Calculated properties

r2SCAN+D3(BJ) gives In6Se5S (P3m1, no. 156) a volume of 29.0 Å³ per atom.
OFR2 gives WC-type tantalum(IV) carbide a volume of 11.5 Å³ per atom. In the lab, TaC (Fm-3m) shows a volume of 11.04 Å³/atom (diffraction).